potassium hexafluorogallate (Fm-3m, cubic)
functional: HSE06
formation enthalpy: -2.9 eV per atom

BaMnO2 (Cmcm)
functional: r²SCAN
formation enthalpy: -2.4 eV per atom

Fe6Zn2C (Fm-3m)
functional: r²SCAN
maximum local moment m_max: 2.48 Bohr magnetons
volume magnetization μ0M: 1.69 T
unsigned degree of spin polarisation at EF: 45 %
min(E_non-FM) − EFM: 36 meV per magnetic atom

CrVO3 (R-3, rhombohedral)
functional: PBE
modulus of rigidity: 65 GPa
tensile modulus: 177 GPa

Ra2CoMoO6 (Fm-3m)
functional: r2SCAN+U
formation enthalpy: -2.4 eV per atom

ordered PBr0.5Cl3.5 (P2_1, monoclinic)
functional: r2SCAN+rVV10
formation enthalpy: -0.7 eV per atom

Rb2Sn2O3 (R-3m, rhombohedral)
functional: an optimally tuned hybrid (PBE-based)
tuned short-range exact-exchange admixture: 39.5 %
⟨r²⟩ − ⟨r⟩² of the Wannier function used for tuning: 4.21 Å²

Ba3ZrRuO7 (I4mm, tetragonal)
functional: r²SCAN
formation enthalpy: -2.8 eV per atom

Fe2F7 (Imma, orthorhombic), element: Li
functional: r2SCAN+U
calculated energy gap Eg of the lithium-filled host: 0.67 eV

thallium hexafluoroarsenate (R-3, rhombohedral)
functional: an optimally tuned hybrid (PBE-based)
tuned short-range exact-exchange admixture: 65.5 %
⟨r²⟩ − ⟨r⟩² of the Wannier function used for tuning: 2.07 Å²

KTlF4 (P2/c, monoclinic)
functional: r²SCAN
high-frequency dielectric constant ε∞ (r2SCAN): 2.56

strontium magnesium fluoride (Cmc2_1, orthorhombic)
functional: HSE06
calculated direct band gap: 9.23 eV

Cd3BeS4 (I-42m, tetragonal)
functional: r2SCANh
magnetic moment per atom: 0.0 μ_B/atom

manganese(III) fluoride (C2/c, monoclinic)
functional: r2SCAN+rVV10
density ρ: 3.76 g/cm^3
formation energy with respect to competing phases: -91 meV per atom
cohesive energy of the solid: 4.39 eV per atom
N(EF): 0.06 per eV per atom
experiment: density 3.701 g/cm³ (monoclinic, VF3 type, powder, 291 K, X-ray diffraction), cohesive energy 4.12 eV per atom (heats of formation)

zirconium molybdate phosphate (C2/c, monoclinic)
functional: r2SCAN+U
density ρ: 3.12 g/cm^3

NaSnSb (P6_3mc, hexagonal)
functional: HSE06
calculated direct band gap: 0.65 eV
density ρ: 4.55 g/cm^3

BeHF (Cmcm, orthorhombic)
functional: r2SCAN+rVV10
density ρ: 1.55 g/cm^3
formation energy with respect to competing phases: 76 meV per atom
cohesive energy of the solid: 4.09 eV per atom

Ca2Zn2P2Te (R3m, rhombohedral)
functional: HSE06
calculated band gap: 1.4 eV

cubic RbPbBr3 (Pm-3m)
functional: r²SCAN
density ρ: 4.26 g/cm^3
formation energy with respect to competing phases: 58 meV per atom
cohesive energy of the solid: 2.92 eV per atom

AcBi2NiReO9 (P2_1, monoclinic)
functional: r2SCAN+U
density ρ: 8.72 g/cm^3
formation energy with respect to competing phases: 87 meV per atom

KInSn2S6 (C2/m, monoclinic)
functional: G0W0 with spin-orbit coupling
calculated band gap: 3.1 eV
experiment: KInSn2S6 (trigonal, R-3m): band gap 2.17 eV

lithium metaborate (Pca2_1, orthorhombic)
functional: HSE06
V/N: 7 Å³ per atom
experiment: LiBO2 (P21/c): volume 9.26 Å³/atom (diffraction)

neodymium vanadate (I4_1/amd, tetragonal)
functional: PET-OMat corrected by r2SCAN, by classical dynamics
mean CLTE, 300 K to 1200 K (MD, DFT-corrected potential): 5.7 ×10⁻⁶ K⁻¹

GdCu2Si2 (I4/mmm, tetragonal)
functional: PBE
formation enthalpy: -0.6 eV per atom

NaLaS2 (P-3m1)
functional: r2SCAN+rVV10
V/N: 25 Å³ per atom

La4LuS4Cl (R-3m, rhombohedral), spin-restricted
functional: r²SCAN
incompressibility: 79 GPa

LiSnN (P3m1, trigonal)
functional: vdW-DF-cx
E_exf: 63.9 meV/Å²

europium fluorobromide (R-3m, rhombohedral)
functional: r²SCAN
density ρ: 5.30 g/cm^3
formation energy with respect to competing phases: 123 meV per atom
cohesive energy of the solid: 4.62 eV per atom

SiBr2F2 (Fmm2, orthorhombic)
functional: HSE06
formation enthalpy: -2.1 eV per atom

ThTaN3 (R3c, rhombohedral)
functional: HSE06
calculated band gap: 2.9 eV

BaCrO4 (P21/m), no spin
functional: PBE
formation enthalpy: -2.4 eV per atom
experiment: BaCrO4 (Pnma): formation enthalpy -1446 kJ/mol, or -2.4978 eV/atom (298 K)

FeInF6 (Imma)
functional: r2SCAN+U
V/N: 19 Å³ per atom